Calculated properties

hcp metallic silver (space group P63/mmc, No. 194) ((11-20) in-plane biaxial strain of +1.5%) was studied in SevenNet-0 (machine-learned potential), where its mean atomic volume equals 18.3 A^3/atom. As measured, unstrained Ag (P63/mmc) has a volume of 17.81 Å³/atom (diffraction).